| Crystal | Symmetry | System | measured | Method | Cell volume per atom [A^3/atom] |
|---|---|---|---|---|---|
| Pb2SnSe2Te | P-3m1 | (10-10) biaxial strain, ε = +3% | - | TM | 30 |
| CdRu2Al3 | P4/mmm | - | - | OFR2 | 15 |
| K2PdSe2 | Immm | - | - | r²SCAN | 27 |
| InAl3N2As2 | P3m1 | P = 10 GPa | - | PBEsol | 16 |
| MoSi2-type Au2Al | - | [110] axis strained uniaxially by +1.6% | - | HSE06 | 16 |
| PdIr2Si2 | P-3m1 | - | - | HSE06 | 14 |
| MgLa2TiO6 | C2/m | - | MgLa2TiO6 (P21/c): volume 12.10 Å³/atom (diffraction) | PBEsol | 12 |
| TaTiC2 | P4/mmm | - | - | HSE06 | 11 |
| HfMo3C2N2 | P-3m1 | - | - | PBEsol | 11 |
| MgLaAgIn | F-43m | - | - | BEEF-vdW | 26 |
| AuNiSb2 | P-3m1 | - | - | vdW-DF-C09 | 20 |
| Cu2MgIn2Se5 | Cm | - | - | r²SCAN | 25 |